| Formula | Symmetry | System | Theory | Remark | Calculated band gap [eV] | measured |
|---|---|---|---|---|---|---|
| Cu₄WHf | F4̄3m, No. 216 | - | HSE06 | - | 0.00 | - |
| GaAl4PAs4 | Imm2 | at 6 GPa | HSE06 | - | 2.01 | - |
| cesium niobate (CsNbO₃) | P4mm, No. 99 | at the lattice parameters of TlNbO₃ | TASK | - | 2.61 | - |
| Au2Si | Fm-3m | - | sX-LDA | - | 0.00 | - |
| Zn₅CdS₃Te₃ | P3m1, No. 156 | - | HSE06 | - | 0.62 | - |
| AlGaCuTi | Pmmm, No. 47 | - | HSE12s | - | 0.00 | - |
| Al₄TeS₃ | Cm, No. 8 | - | HSE06+D3(BJ) | - | 1.82 | - |
| Nb₂PdS₄Se₂ | C2/m, No. 12 | [010] axis strained uniaxially by +0.5% | HSE06+D3(BJ) | - | 0.00 | - |
| Ti3Si5 | P-62m | - | PBEsol+DMFT | - | 0.00 | - |
| SnSi3 | Pmmn | -4.5% uniaxial strain along [010] | HSE06 | - | 0.70 | - |
| InFe | Cmmm, No. 65 | - | r²SCAN+rVV10 | - | 0.00 | - |
| Sr₂BaI₆ | R3̄m, No. 166 | - | HSE06 | - | 4.35 | - |
| Nb2Al | I4/mmm | - | HSE06 | - | 0.00 | Nb2Al (P42/mnm): band gap 0 eV (a metal, no gap) |
| CdO | P63mc | - | HSE06 | - | 1.02 | CdO (Fm-3m): optical gap 2.1 eV (mostly optical gaps, may exceed electronic gap) |
| BaCu2As2 | P4/nmm | +3.6% shear strain between [001] and [100] | HSE06 | - | 0.00 | - |
| ZnMg₃O₄ | R3̄m, No. 166 | [11̄00] axis strained uniaxially by +1.6% | LDA | - | 3.27 | - |
| ZnMg₃Te₄ | P4̄3m, No. 215 | - | DD-RSH-CAM | - | 3.20 | - |
| Zn₂STe | R3m, No. 160 | - | r²SCAN+SOC | - | 0.50 | ZnS0.5Te0.5 (alloy): band gap 2.36 eV |
| B₃N₂P | Imm2, No. 44 | +3.6% (100) biaxial strain | GFN1-xTB (tight binding) | - | 2.61 | - |
| Zn₄SSe₂Te | Pmm2, No. 25 | - | PBEsol | - | 1.03 | - |
| Na2SnGeCl6 | R3 | - | LDA | - | 2.46 | - |
| RbLiH2Cl4 | I422 | - | r2SCAN | - | 5.57 | - |
| AuIn | I41/amd | - | HISS | - | 0.00 | AuIn (phase not stated): band gap 0 eV (a metal, no gap) |
| defect chalcopyrite zinc indium telluride | - | at the lattice parameters of CdIn₂Te₄ | HSE06 | - | 1.64 | unstrained ZnIn2Te4 (I-4): band gap 1.4 eV (roughly, a direct gap, at an unstated temperature, by optical absorption) |
| ZnAgHf | P6̄m2, No. 187 | - | LAK | - | 0.00 | - |
| SnCdLi₂Te₃Se | Cm, No. 8 | - | HSE06 | - | 1.58 | - |
| arsenic selenide (As₂Se₃) | C2/m, No. 12 | [100] axis strained uniaxially by -3% | HISS | - | 1.12 | unstrained As2Se3 (amorphous): optical gap 1.8 eV (300 K, optical absorption) |
| Ga₃Hg₃TeSe₂I₃ | P31m, No. 157 | - | rVV10 | - | 0.28 | - |
| Y3Sc2In2N7 | R-3m | - | HSE06 | - | 1.73 | - |
| Fe₃V | Pm3̄m, No. 221 | [111] axis strained uniaxially by -0.5% | PBEsol | doubtful | 0.00 | - |
| Al₅Sb₃Se₃ | Pmm2, No. 25 | - | HLE16 | - | 1.43 | - |
| zinc-blende AlAs | F-43m | +3% shear strain between [001] and [110] | LDA | - | 1.25 | unstrained AlAs (F-43m): band gap 2.16 eV (298 K) |